DFT-HSE06 predicts that Pt6MnLi5 (Immm) (remark: not the ground state) has a magnetic moment of 0.40 Bohr magnetons per atom. Experimentally, unstrained HfO2 (P21/c) has a volume of 11.53 Å³/atom (diffraction). PET-OMat-S (machine-learned potential) predicts that HfO2 (P42/nmc) (-0.8% uniaxial strain along [110]) has a volume per atom of 11.2 Å^3/atom. DFT-PBEsol predicts that V2WC (Cmcm) has a volume per atom of 11.1 Å^3/atom. PBEsol+SOC predicts that Cu2Pt9Cr (P4/mmm) has a magnetic moment of 0.21 Bohr magnetons per atom. HISS gives ZrMn6GaPb5 (P-6m2) (remark: not the ground state) a density of states within about 0.4 eV of the Fermi energy of 0.285 states/eV per atom, a spin polarization near the Fermi level of -8.07 % and a highest spin moment of any atom of 4.072 μ_B. vdW-DF2 gives SnTi3 (Pm-3m) (remark: doubtful: the average over energy may be far from the value at the Fermi level itself, and can even change the other way) a density of states within about 0.2 eV of the Fermi energy of 1.665 states/eV per atom. WC predicts that Sr2GeS3 (C2/c) has an effective mass of electrons of 0.34 m_e. GLLB-SC predicts that Si3GeC2 (Cmc21) has a hole effective mass (harmonic mean over directions) of 0.663 m_e.